Computed values

Compound	Space group	System	lab value	Method	Remark	Result
In$_2$CN	R$\bar{3}$m	-	-	DFT (LDA)	-	DOS within ~0.2 eV of E$_F$ 0.407 states/eV per atom; average v$_F$ 5.268 10⁵ m/s; G$_{VRH}$ 80.87 GPa; polycrystalline Young's modulus (Hill) 207.0 GPa; C11 268.7 GPa; C12 108.2 GPa
ordered Sc$_{0.75}$In$_{0.25}$N	R$\bar{3}$m	-	-	DFT-PBEsol	-	hole effective mass (harmonic mean over directions) 0.387 m_e
Ga$_4$As$_3$Bi	Pmm2	-	-	DFT-PBEsol	-	cell volume per atom 25 Å^3/atom
ordered Sn$_{0.5}$Ge$_{0.5}$O	Cmc2$_1$	-	-	rev-vdW-DF2	-	formation enthalpy -1.3 eV per atom
Ca3Hg2	P4/mbm	+1.5% biaxial strain in the (110) plane	-	DFT-PBE	-	cell volume per atom 31 Å^3/atom
VOBr	-	sheet, +2% biaxial strain in its plane	-	DFT-HSE06	-	net magnetic moment μ 0.7 Bohr magnetons per atom
InGa2AlS6	R3	-	-	PBE+D3(BJ)	-	cell volume per atom 19 Å^3/atom
LiTiPt$_2$	Fm$\bar{3}$m	-	-	DFT-PBE	doubtful: it includes the strain energy of another functional's geometry	formation enthalpy -0.8 eV per atom
rutile IrO$_2$	-	ε_[001] = +2%, uniaxial	unstrained IrO2 (rutile, P42/mnm): highest zone-centre phonon = 752 cm⁻¹ (Raman scattering)	DFT-r2SCAN	without LO-TO splitting	highest phonon wavenumber at q = 0 (without LO–TO splitting) 756 cm⁻¹
cubic GeTe	Fm$\bar{3}$m	-	-	B3PW91	-	calculated E$_g$^dir 1.060 eV
Ga$_2$AlP$_2$As	P3m1	-	-	optB88-vdW	-	hole effective mass (harmonic mean over directions) 0.225 m_e
ordered Cd$_{0.5}$Hg$_{0.5}$S	P3m1	-	-	HSE06@PBE	-	calculated E$_g$ 1.1 eV